DFT results

SevenNet-0 (machine-learned potential) run on La2Fe3AuSi4 (P-4m2, tetragonal) (remark: not the ground state; without LO-TO splitting) finished: maximum zone-center phonon frequency (no LO-TO splitting) = 393 cm⁻¹
r2SCAN run on TaTi2VO8 (Cm) finished: electron effective mass = 2.21 mₑ
WC+SOC run on NbSSe, sheet finished: D(E) averaged from about 0.2 eV below to about 0.2 eV above EF = 0.916 states/eV per atom
PBEsol run on AuCuSn2 (P-6m2, hexagonal), -2% uniaxial strain along [1-100] finished: lattice parameter a = 4.179 Å, cell length c = 10.55 Å, ρ = 10.21 g cm⁻³, average nearest-neighbour interatomic distance = 2.632 Å, shortest center-to-vertex distance in the Au coordination polyhedron = 2.625 Å, maximum distance from Au to its first-shell neighbors = 2.853 Å
SevenNet-l3i5 (machine-learned potential) run on Bi2FeAlO6 (P4/mmm, tetragonal) finished: average volume per atom = 11 Å³ per atom
SevenNet-0+D3(BJ) (machine-learned potential) run on HfTi2SiO8 (C2/m) finished: bulk modulus B = 217 GPa
PBE run on SnSSe, sheet finished: CBM depth below vacuum = 5.8 eV
LDA run on HfTi2VO8 (Cmmm, orthorhombic) (remark: doubtful) finished: D(E) averaged from about 0.4 eV below to about 0.4 eV above EF = 0.294 states/eV per atom, spin polarization P close to the Fermi level = 77.16 %
PBE run on ordered Ti0.5Zr0.5Ge (P-6m2, hexagonal) finished: formation energy = -0.4 eV per atom
PBE run on ScGa2AlO6 (R3, rhombohedral), +1.5% shear strain between [0001] and [11-20] finished: strain energy per atom = 0.622 meV per atom, τ = 1.215 GPa
PBEsol+SOC run on Sn3S2Se4, sheet, +1.6% biaxial strain in its plane (remark: doubtful) finished: ionization potential = 6.1 eV
rSCAN run on Zr2TiSnS8 (P2/m) (remark: doubtful: it includes the strain energy of another functional's geometry) finished: formation energy = -1.4 eV per atom
LDA run on Ce3Hg (I4/mmm, tetragonal) finished: net spin moment = 0.0 μB per atom
PBEsol run on hcp aluminum finished: ρ = 2.735 g cm⁻³, average nearest-neighbour interatomic distance = 2.819 Å, lattice parameter a = 2.819 Å, cell length c = 4.759 Å, average distance from the Al site to its 12 nearest neighbors = 2.851 Å [measured: Al (phase not stated): density 2.7 g/cm³ (293 K, cubic)]
SevenNet-0 (machine-learned potential) run on ordered Ge1.5Si1.5N4 (C2, monoclinic) finished: average volume per atom = 11 Å³ per atom
r2SCAN run on Nb3WNi4Si4 (Pm, monoclinic) finished: calculated energy band gap = 0.0 eV
PBEsol run on L21 MnNi2Si finished: formation energy = -0.4 eV per atom
PBE run on WO3 (Pm-3m), -3% uniaxial strain along [111] finished: average volume per atom = 14 Å³ per atom [measured: unstrained WO3 (P21/c): volume 13.24 Å³/atom (diffraction)]
SCAN run on FeCoB (Fmmm, orthorhombic) finished: D(E) averaged from about 0.2 eV below to about 0.2 eV above EF = 0.520 states/eV per atom, spin polarization P close to the Fermi level = -58.22 %, largest single-site spin moment (m_max) = 2.401 μB
LDA run on TlInP2 (R3m, rhombohedral), +2% biaxial strain in the (11-20) plane finished: strain energy per atom = 7.780 meV per atom, mean biaxial stress (tension positive) = 2.358 GPa
PBEsol run on Co2Cu3Al2 (R3m), -1% biaxial strain in the (0001) plane finished: D(E) averaged from about 0.2 eV below to about 0.2 eV above EF = 0.746 states/eV per atom, spin polarization P close to the Fermi level = -48.96 %, largest single-site spin moment (m_max) = 1.620 μB, strain energy per atom = 2.504 meV per atom, mean biaxial stress (tension positive) = -3.350 GPa
MACE-MPA-0 (machine-learned potential) run on Fe2Co3Pt3 (P-4m2, tetragonal), +1.2% uniaxial strain along [001] finished: average volume per atom = 13 Å³ per atom
r2SCAN+D3(BJ) run on InSbSe3 (R3m, rhombohedral), +0.75% biaxial strain in the (0001) plane finished: lowest ω_opt(Γ) (< 0 if imaginary) = 43.96 cm⁻¹
PBEsol run on beta-silicon nitride (P63/m, hexagonal), +1.5% shear strain between [11-20] and [1-100] finished: directional harmonic mean hole mass ⟨1/mh*⟩⁻¹ = 1.015 mₑ, strain energy per atom = 0.802 meV per atom, τ = 1.644 GPa
r2SCAN run on lepidocrocite (HFeO2) (Cmcm, orthorhombic), at 2.5 GPa (remark: not the ground state) finished: net spin moment = 1.2 μB per atom
PET-MAD-S 1.6 (machine-learned potential) run on TiTa2N3 (I4/mmm, tetragonal) finished: formation energy = -1.4 eV per atom
PBE run on MnSnNP (P3m1, trigonal), -0.5% uniaxial strain along [1-100] finished: D(E) averaged from about 0.2 eV below to about 0.2 eV above EF = 0.497 states/eV per atom, average electron speed at the Fermi level = 3.205 10⁵ m/s, spin polarization P close to the Fermi level = -21.67 %, largest single-site spin moment (m_max) = 2.457 μB
PBE+U run on Gd2HfCu9 (R-3m) finished: lattice parameter a = 6.012 Å, cell length c = 18.82 Å
PBE+D3(BJ) run on antimony telluride (R-3m, rhombohedral), +1% biaxial strain in the (0001) plane (remark: without LO-TO splitting) finished: maximum zone-center phonon frequency (no LO-TO splitting) = 165 cm⁻¹ [measured: unstrained Sb2Te3 (rhombohedral, R-3m): highest zone-centre phonon 165 cm⁻¹ (Raman spectroscopy)]
PBEsol run on ordered Mg0.5Cd0.25Zn0.25O (Cm, monoclinic) finished: bulk modulus B = 159 GPa
PBE run on WCu (P4/nmm, tetragonal) finished: D(E) averaged from about 0.2 eV below to about 0.2 eV above EF = 0.526 states/eV per atom, average electron speed at the Fermi level = 3.999 10⁵ m/s
EAM (force field) run on TiNiAl2 (Fm-3m, cubic) finished: average volume per atom = 16 Å³ per atom